Calculated properties

Compound & Symmetry & System & measured & Theory & Volume [Å³ per atom] \\
\hline
Mo5 Ni1 & Cmmm, #65 & at 7.5 GPa & - & EAM (force field) & 14.7 \\
ordered Hf₀.₄Ti₀.₆N & R-3m, #166 & biaxially strained by +2% in the (0001) plane & - & DFT-PBE & 10.7 \\
Ge3SiO8 & R-3 & - & - & DFT-PBE & 8.8 \\
Al2 Ga1 In1 O6 & R3, #146 & - & - & WC & 9.9 \\
lithium formate monohydrate (LiCH₃O₃) & - & - & - & PBE+D3(BJ) & 9.6 \\
Cr4 Mn1 Sc1 & P-3m1, #164 & - & - & DFT-PBE & 13.5 \\
fluorite-type NiSi₂ & - & - & volume 13.17 Å³/atom (diffraction) & DFT (LDA) & 12.7 \\
Cd1 Pb1 Se1 Te1 & R3m, #160 & at 4.5 GPa & - & DFT (r2SCAN) & 26.7 \\
N5 Ta2 W3 & Cm, #8 & biaxially strained by +1.5% in the (010) plane & - & DFT-PBEsol & 10.5 \\
N7 Sc4 Y3 & Cm, #8 & biaxially strained by -2% in the (001) plane & - & DFT (r2SCAN) & 12.5 \\
Co1 Nb1 & Pm-3m, #221 & ε_[111] = +1%, uniaxial & - & MACE-MPA-0 (machine-learned potential) & 14.7 \\
ordered Cd₀.₅Zn₀.₅S & P6₃mc, #186 & - & - & DFT-PBEsol & 21.9 \\
Pb6SSe2Te3 & C2 & - & - & GFN1-xTB (tight binding) & 27.5 \\
ordered Al₀.₇₅In₀.₂₅N & I4/mmm, #139 & ε_[001] = +1.2%, uniaxial & - & SevenNet-l3i5 (machine-learned potential) & 9.8 \\
C5 Ge1 Si6 & P31m, #157 & ε_[11-20] = -1.5%, uniaxial & - & DFT-PBE & 11.8 \\
Hf1 O8 Ti1 Zr2 & C222, #21 & biaxially strained by +3% in the (001) plane & - & PET-OMAD-S (machine-learned potential) & 13.6 \\
NaLiBi2F12 & R-3m & - & - & PET-MAD-S 1.6 (machine-learned potential) & 17.7 \\
ordered Zr₀.₅Ti₄.₅Ge₃ & Amm2, #38 & biaxially strained by +1.6% in the (010) plane & - & DFT (r2SCAN) & 16.8 \\
Ta3Nb5N8 & P3m1 & -2.4% biaxial strain in the (0001) plane & - & DFT (r2SCAN) & 10.4 \\
Al4 As5 In2 P1 & Cm, #8 & - & - & DFT-PBEsol & 24.1 \\
rhombohedral BiAlO3 & R3c & at 2.5 GPa & - & PET-MAD-S 1.6 (machine-learned potential) & 10.9 \\
Co1 Pd1 & P3m1, #156 & ferromagnetic & - & DFT-PBEsol & 12.7 \\
Eu1 Ge2 Zn2 & P4/nmm, #129 & biaxially strained by +4.5% in the (110) plane & - & DFT-PBEsol & 20.0 \\
Li1 O2 Ti1 & R3m, #160 & - & - & CHGNet 0.3.0 (machine-learned potential) & 9.5 \\